Computed values

## hexagonal TiPo (P6$_{3}$/mmc), (10$\bar{1}$0) surface, film 6.4 angstroms in thickness
DFT (LDA) results
work function φ: 3.92 eV

## tetragonal ordered Sr$_{2.5}$Ca$_{0.5}$Zn$_{2}$ (P4/mmm), (101) surface, film 11.3 angstroms in thickness
rev-vdW-DF2 results
density of electronic states g(E) within roughly 0.2 eV on either side of the Fermi level: 0.878 states/eV per atom

## rhombohedral TaVMoC$_{2}$ (R3m), (11$\bar{2}$0) surface, film 6.0 angstroms in thickness
r2SCAN+SOC results
surface energy σ: 3.21 J m⁻²

## trigonal InGa$_{2}$TeSe$_{2}$ (P3m1), S$_{\mathrm{Te}}$ (site 2 of 2), on 1 of 8 sublattice sites
r2SCAN+D3(BJ) results
a: 3.933 Å
lattice parameter c: 24.89 Å
average bond length at the dopant site (3 nearest neighbors): 2.376 Å
relative change in volume per atom: -1.183 %

## tetragonal Ca$_{2}$Pd$_{4}$Ga$_{3}$Si (P$\bar{4}$m2), Pt$_{\mathrm{Pd}}$ (site 1 of 3), 25% Pt substitution
DFT (r2SCAN) results
a: 4.301 Å
lattice parameter c: 10.03 Å
average bond length at the dopant site (4 nearest neighbors): 2.507 Å
relative change in volume per atom: 0.831 %

## Cs2PdTe2 (Immm), (100) surface, 8.1 Å film
r2SCAN+rVV10 results
electron affinity χ: 2.32 eV

## Pd6Au3In2Sb (Immm), (001) surface, 19.3 Å film
EV93 results
density of electronic states g(E) within roughly 0.2 eV on either side of the Fermi level: 0.458 states/eV per atom

## tetragonal Cs$_{2}$MoCl$_{4}$I$_{2}$ (I4/mmm), V$_{\mathrm{Cs}}^{×}$, 36-atom supercell, elemental reference states
DFT-PBEsol results
formation enthalpy: 3.71 eV

## orthorhombic cadmium(II) sulfide (CdS) (Pmmn), As$_{\mathrm{S}}$ (site 1 of 2), on 1 of 12 sublattice sites
DFT-PBEsol results
remark: doubtful
net magnetic moment of the simulation cell (spin only): 0.331 μ_B
largest local spin magnetic moment μ$_{spin}$: 0.088 μ_B

## TiNbWAl (P4mm), (110) surface, 4.6 Å film
TM results
calculated E$_{gap}$: 0.00 eV

## antiferrodistortive strontium titanium oxide, Br$_{\mathrm{O}}$ (6-fold site), on 1 of 24 sublattice sites
hybrid DFT (HSE06) results
remark: doubtful
net magnetic moment of the simulation cell (spin only): 0.500 μ_B
largest local spin magnetic moment μ$_{spin}$: 0.056 μ_B

## triclinic Sn$_{3}$Ge$_{2}$Si$_{2}$ (P1), Ge$_{\mathrm{Sn}}^{×}$ (next to 3 Ge and 1 Sn), 28-atom supercell, elemental reference states
DFT (LDA) results
remark: doubtful: it includes the strain energy of another functional's geometry
formation enthalpy: 0.15 eV

## monoclinic Ba$_{2}$SrIn$_{2}$P$_{4}$ (C2/m)
DFT-PBEsol results
m$_{e}$*: 0.27 mₑ

## monoclinic NbW$_{3}$S$_{7}$Se (Cm), As$_{\mathrm{S}}$ (site 4 of 7), on 1 of 14 sublattice sites
HSE12 results
density of electronic states g(E) within roughly 0.4 eV on either side of the Fermi level: 0.178 states/eV per atom

## monoclinic Sr$_{2}$HgO$_{2}$Br$_{2}$ (C2/m), In$_{\mathrm{Hg}}$, on 1 of 4 sublattice sites
vdW-DF2 results
remark: doubtful: it includes the strain energy of another functional's geometry
substitution energy E$_{sub}$: -0.55 eV

## tetragonal Sc$_{2}$TiNbGe$_{2}$ (P$\bar{4}$m2), (001) surface, film 7.3 angstroms in thickness
TASK results
density of electronic states g(E) within roughly 0.2 eV on either side of the Fermi level: 0.446 states/eV per atom

## trigonal TaMo$_{3}$S$_{3}$Se$_{5}$ (P3m1)
GFN1-xTB (tight binding) results
remark: doubtful: it relaxed to a cell whose proportions differ from the given one's by over 8%
density of electronic states g(E) within roughly 0.4 eV on either side of the Fermi level: 0.306 states/eV per atom

## TiPt$_{2}$, (010) slab, slab thickness of about 8 Å
v2-sregTM results
work function φ: 4.61 eV

## trigonal Ta$_{2}$V$_{2}$CN$_{3}$ (P3m1), (11$\bar{2}$0) surface, film 6.2 angstroms in thickness
hybrid DFT (HSE06) results
calculated E$_{gap}$: 0.00 eV

## tetragonal NpAu$_{2}$Si$_{2}$ (I4/mmm)
DFT-PBEsol results
a: 4.156 Å
lattice parameter c: 10.35 Å
theoretical density: 12.76 g/cm^3
mean nearest-neighbour (NN) spacing: 2.556 Å
shortest interatomic distance d$_{min}$: 2.280 Å
measured: a = 4.248, c = 10.221 Å (diffraction)

## monoclinic Y$_{6}$AsSb$_{5}$ (C2/m)
DFT (r2SCAN) results
density of electronic states g(E) within roughly 0.4 eV on either side of the Fermi level: 0.111 states/eV per atom

## monoclinic In$_{2}$Al$_{5}$P$_{2}$As$_{5}$ (Cm), V$_{\mathrm{As}}^{×}$ (site 4 of 5), calculated in a cell of 42 atoms
DD-RSH-CAM results
largest local spin magnetic moment μ$_{spin}$: 0.049 μ_B

## tetragonal BaPd$_{2}$SnSb (P4/nmm), (100) surface, film 7.0 angstroms in thickness
r2SCAN+SOC results
remark: doubtful: it includes the strain energy of another functional's geometry
surface energy σ: 0.78 J m⁻²

## Zr3Cu4Al2 (C2/m)
DFT (r2SCAN) results
shortest interatomic distance d$_{min}$: 2.438 Å

## ScAgTe2 (R3m), neutral Sc-on-Ag antisite, 28-atom cell
hybrid DFT (HSE06) results
calculated largest gap near E$_{F}$: 1.127 eV
calculated gap between the highest occupied and lowest unoccupied levels: 0.000 eV

## trigonal AgCuAl$_{3}$ (P$\bar{3}$m1)
DFT (LDA) results
density of electronic states g(E) within roughly 0.4 eV on either side of the Fermi level: 0.305 states/eV per atom

## tetragonal Co$_{2}$WSi$_{3}$ (P$\bar{4}$m2), Mo$_{\mathrm{W}}$, on 1 of 4 sublattice sites
rSCAN results
remark: doubtful: it includes the strain energy of another functional's geometry
substitution energy E$_{sub}$: -0.27 eV

## 2H-YCuO2 (P63/mmc), Zn substituting for Cu, 1 in 8
DFT-PBEsol results
substitution energy E$_{sub}$: 0.93 eV

## monoclinic lead titanium oxide (PbTiO$_{3}$) (P2$_{1}$/m), V$_{\mathrm{O}}^{×}$ (1-fold site), 30-atom supercell, elemental reference states
DFT-PBEsol results
remark: doubtful: it relaxed to a cell whose proportions differ from the given one's by over 8%
formation enthalpy: 4.79 eV

## tetragonal Cs$_{2}$CaI$_{4}$ (I4/mmm)
DFT (r2SCAN) results
harmonic mean of the directional hole effective masses: 1.824 mₑ

## orthorhombic MgCdSSe (Pmc2$_{1}$), (010) surface, film 7.2 angstroms in thickness
mTASK results
electron affinity χ: 2.76 eV

## tetragonal MgZr$_{2}$In (P4/mmm), Sn$_{\mathrm{In}}$, on 1 of 8 sublattice sites
hybrid DFT (HSE06) results
density of electronic states g(E) within roughly 0.4 eV on either side of the Fermi level: 0.667 states/eV per atom